Computed values

| Crystal | Symmetry | Case | measured | Method | Remark | Highest zone-center phonon [cm⁻¹] |
|---|---|---|---|---|---|---|
| Ti3AuN | No. 221 | (001) in-plane biaxial strain of +2% | - | PET-OMat-S (machine-learned potential) | without LO-TO splitting | 667 |
| GeSi3 | P2/m | -1.5% biaxial strain in the (010) plane | Si0.75Ge0.25 (diamond-type random alloy, Fd-3m): highest zone-centre phonon = 502 cm⁻¹ (film, 300 K, Raman scattering) | HSE06 | without LO-TO splitting | 526 |
| AuIrO2 | No. 194 | with the lattice vectors of AuAlO2 | - | r2SCAN | doubtful: two programs disagree under PBEsol; without LO-TO splitting | 778 |
| VO2 | No. 186 | - | VO2 (low-temperature phase, P21/c): highest zone-centre phonon = 710 cm⁻¹ (infrared-active, E perpendicular to a_m, infrared spectroscopy) | r2SCAN+D3(BJ) | without LO-TO splitting | 653 |
| Sn5S2Se2Te | No. 160 | - | - | PBEsol | without LO-TO splitting | 216 |
| TeS2 | No. 166 | -3% biaxial strain parallel to (0001), zero out-of-plane strain | - | LDA | without LO-TO splitting | 319 |
| CaGe3S4 | Pm | +1.2% biaxial strain in the (010) plane | - | r2SCAN+rVV10 | doubtful: this method may have relaxed the cell to another structure than the given one; without LO-TO splitting | 343 |
| hexagonal MgB2 | - | - | - | PBEsol | without LO-TO splitting | 691 |
| BaO3 | Aea2 | at 2.5 GPa | - | HSE06 | without LO-TO splitting | 977 |
| InB3P2As2 | No. 156 | - | - | PBEsol | without LO-TO splitting | 773 |
| Zr2AgCu | No. 123 | - | - | PBEsol | without LO-TO splitting | 192 |
| Rh2Zr3Cd | No. 69 | - | - | PET-MAD-S 1.6 (machine-learned potential) | doubtful: it relaxed to a cell whose proportions differ from the given one's by over 8%; without LO-TO splitting | 226 |
| WSnS4 | No. 187 | - | - | HSE06+D3(BJ) | without LO-TO splitting | 430 |
| Zr4Au | No. 139 | - | - | EAM (force field) | without LO-TO splitting | 187 |
| Ni3In2Bi | No. 191 | - | - | r2SCAN | without LO-TO splitting | 228 |
| PbZrP2O8 | P-3m1 | - | - | HSE06 | without LO-TO splitting | 1217 |